Calculated properties

amorphous Al2O3 with 7.2 OH/nm², reaction O-H* + GeH4 → O-GeH3* + H2, 1.11 nm² surface unit cell, gas-phase pressure of 10 Pa / transition-state theory on ωB97M-V//r²SCAN+rVV10 (remark: r2SCAN+rVV10 missed its lab check on sticking probabilities; a higher saddle may lie on the way; a lower path may exist; includes a surface proton's move; one patch of a glass that a learned potential made; other bonds change too; the slab has a lower form) / Arrhenius activation energy of the reaction from the adsorbed state (250 °C): 1.82 eV / log10 of the rate constant of the reaction from the adsorbed state in s⁻¹ (250 °C): -6.7
YIr2Si2 in I4/mmm / r²SCAN / lattice constant a: 4.063 Å / lattice constant c: 9.930 Å; vs experimental value: a = 4.048 Å (ThCr2Si2-type (low-temperature polymorph), 300 K, powder XRD)